First-principles data

With GGA-PBEsol, we obtain for MnIr3 in Pm-3m a magnetic moment of 0.5 μB/atom.
Calculations on a (010)-oriented CoGeZr surface in No. 62 (7.8 Å film) with MACE-MPA-0 (machine-learned potential) yield a surface energy of 2.1 J/m2.
With DFT-LDA, we obtain for S_O in BCa₃O₃Sb in No. 194 (1 in 18) a calculated widest gap near the Fermi level of 2.037 eV and a calculated gap between filled and empty levels of 2.037 eV.
Calculations on Sb₂TaZr₅ in No. 15 with HSE12s yield a density of states within about 0.4 eV of the Fermi level of 0.663 states/eV per atom.
With r²SCAN, we obtain for neutral v_C (site 2 of 4) in C₇Ta₄Zr₃ in No. 2 (42-atom cell) a mean outward shift of the defect site's first shell of neighbours of 0.117 Å and a largest shift of a host atom of 0.159 Å.
Calculations on NPdTi₂ in No. 166 with GGA-PBEsol yield a density of states within about 0.2 eV of the Fermi level of 0.594 states/eV per atom, a mean Fermi velocity of 3.121 10⁵ m/s, a shear modulus (Hill average) of 86.62 GPa, a Young's modulus (Hill average) of 227.6 GPa, an elastic constant C11 of 359.8 GPa and an elastic constant C12 of 121.7 GPa.
With HSE, we obtain for a (001)-oriented B1 potassium bromide surface (9.8 Å film) an ionization potential of 6.8 eV. Experimentally, KBr (Fm-3m) has an ionisation energy of 8.37 eV (photoelectric threshold).
With PET-OMAD-S (machine-learned potential), we obtain for Al_Mg in BaMg₂Si₂ in No. 139 (1 in 10) a substitution energy of 0.2 eV.
With GGA-PBEsol, we obtain for a (100)-oriented Al₂Fe₈Si surface in No. 12 (5.0 Å film) a magnetic moment of 1.7 μB/atom.
With DFT-LDA, we obtain for barium aluminum oxide (BaAl₂O₄) in No. 40 a volume of 14 Å³/atom. In the lab, BaAl2O4 (P6322) shows a volume of 14.88 Å³/atom (diffraction).
With DD-r2SCANH, we obtain for Ag_Mg in Al₂GeMgO₆ in No. 15 (1 in 4) (remark: doubtful) a calculated widest gap near the Fermi level of 3.537 eV.
Calculations on Rh_Co in Co₄PtTi in No. 216 (1 in 16) with MACE-MPA-0 (machine-learned potential) yield a substitution energy of 0.2 eV.